Simulation summary

Within PBE, wurtzite MgO (#186) (remark: without LO-TO splitting) is found to have a highest zone-center phonon of 522 cm-1. Experiment gives MgO (rocksalt, Fm-3m) a highest zone-centre phonon of 396.5 cm⁻¹ (single crystal, 295 K, infrared reflectance).

rutile MgF2 (+1.6% (001) biaxial strain) was studied in PBE (remark: without LO-TO splitting), where its highest zone-center phonon equals 474 cm-1. In experiments on unstrained MgF2 (rutile, P42/mnm), the highest zone-centre phonon is 511.2 cm⁻¹ (single crystal, 300 K, Raman spectroscopy).

Ag2H2OSe (#6) was studied in PBEsol (remark: without LO-TO splitting), where its highest zone-center phonon equals 3536 cm-1.

Within GFN1-xTB (tight binding), Al3InP4 (#215) (uniaxial strain ∥ [001]: -0.5%) (remark: without LO-TO splitting) is found to have a highest zone-center phonon of 362 cm-1.

RuCoPd2Si8 (#10) was studied in PET-OMat-S (machine-learned potential) (remark: doubtful: it relaxed to a cell whose proportions differ from the given one's by over 8%; without LO-TO splitting), where its highest zone-center phonon equals 383 cm-1.

Pd3Au2InSn2 (#25) was studied in SevenNet-0 (machine-learned potential) (remark: without LO-TO splitting), where its highest zone-center phonon equals 171 cm-1.

Cr4ZrMo3N8 (Cm) was studied in PET-OMat-S (machine-learned potential) (remark: without LO-TO splitting), where its highest zone-center phonon equals 659 cm-1.

Within PBE, a 2D sheet of NbSe2 (strained +1.5% along both in-plane axes) (remark: without LO-TO splitting) is found to have a highest zone-center phonon of 275 cm-1.

BaCaPb2O6 (#123) was studied in PBEsol (remark: without LO-TO splitting), where its highest zone-center phonon equals 686 cm-1.

Within PBE, zinc blende BP (#216) (remark: without LO-TO splitting) is found to have a highest zone-center phonon of 799 cm-1. When BP (F-43m) is measured, the highest zone-centre phonon is 794 cm⁻¹ (zinc blende, 300 K, Raman scattering).

rock salt VC was studied in GFN1-xTB (tight binding) (remark: without LO-TO splitting), where its highest zone-center phonon equals 429 cm-1.

Within PBE, In2NAs (#160) (ε_biax = -3% in the (0001) plane, all other strains zero) (remark: without LO-TO splitting) is found to have a highest zone-center phonon of 474 cm-1.

Within PBEsol, GeHfO4 (F-43m) (remark: without LO-TO splitting) is found to have a highest zone-center phonon of 1019 cm-1.

wurtzite GaAs (#186) (-1.5% (0001) biaxial strain) was studied in PBEsol+D3 (remark: without LO-TO splitting), where its highest zone-center phonon equals 282 cm-1. As measured, GaAs (P63mc) has a highest zone-centre phonon of 267 cm⁻¹ (nanostructure, Raman scattering at room temperature).

ZrSe2 (#164) was studied in PBE+D3(BJ) (remark: without LO-TO splitting), where its highest zone-center phonon equals 250 cm-1.

Within MACE-MPA-0 (machine-learned potential), CaAu2Se4 (I41/a) (remark: without LO-TO splitting) is found to have a highest zone-center phonon of 213 cm-1.

Ta3NbTi2C6 (C2) was studied in MACE-MPA-0 (machine-learned potential) (remark: without LO-TO splitting), where its highest zone-center phonon equals 723 cm-1.

BePbN2 (#187) was studied in LDA (remark: doubtful; without LO-TO splitting), where its highest zone-center phonon equals 798 cm-1.

Within MACE-MPA-0 (machine-learned potential), NiAgCu2 (#166) (remark: without LO-TO splitting) is found to have a highest zone-center phonon of 248 cm-1.

Fe3Si (#221) was studied in PBE (remark: without LO-TO splitting), where its highest zone-center phonon equals 337 cm-1.

InAlAsSb (#25) (+3.6% [001] uniaxial strain, lateral dimensions fixed) was studied in MACE-MPA-0+D3(BJ) (machine-learned potential) (remark: without LO-TO splitting), where its highest zone-center phonon equals 301 cm-1.

HfSSe (#156) (uniaxial strain ∥ [1-100]: -0.75%) was studied in PBE+D3(BJ) (remark: without LO-TO splitting), where its highest zone-center phonon equals 306 cm-1.

Al2PAs (P-4m2) was studied in PBEsol (remark: without LO-TO splitting), where its highest zone-center phonon equals 437 cm-1.

Within MACE-MPA-0 (machine-learned potential), La2YScO6 (#156) (remark: without LO-TO splitting) is found to have a highest zone-center phonon of 580 cm-1.